First-principles data

| Compound | Space group | System | Functional | Volume [Å³ per atom] | lab value |
|---|---|---|---|---|---|
| ordered Sn0.5Si0.5O2 | P-42_1m | - | PBE | 10.2 | - |
| HfTaNb2N4 | P2/m | at 5 GPa | r2SCAN | 10.8 | - |
| Cd2CrMoO8 | I-4m2 | - | MACE-MPA-0 (machine-learned potential) | 14.4 | - |
| Ti2WMoC4 | C2/m | +3% biaxial strain in the (001) plane | PBE | 10.7 | - |
| NbZr3Se8 | Pmm2 | - | PBE+D3(BJ) | 23.5 | - |
| CuSbF2I2 | P4mm | - | LDA | 21.7 | - |
| Pb2ZrSnO6 | Pmm2 | - | PBE | 14.5 | - |
| double perovskite MgLa2TiO6 | - | +1% uniaxial strain along [100] | MACE-MPA-0+D3(BJ) (machine-learned potential) | 12.3 | unstrained MgLa2TiO6 (P21/c): volume = 12.10 Å³/atom (diffraction) |
| ordered Mg0.75Zn0.25O | Pmmm | - | LAK | 9.5 | - |
| Ta2VMoS8 | Pmm2 | - | LDA | 17.3 | - |
| Bi2Te3 | R-3m | - | r²SCAN+D4 | 35.3 | volume = 33.87 Å³/atom (diffraction) |
| wurtzite gallium nitride | - | +2.4% biaxial strain in the (11-20) plane | PBE | 12.2 | unstrained GaN (P63mc): volume = 11.52 Å³/atom (diffraction) |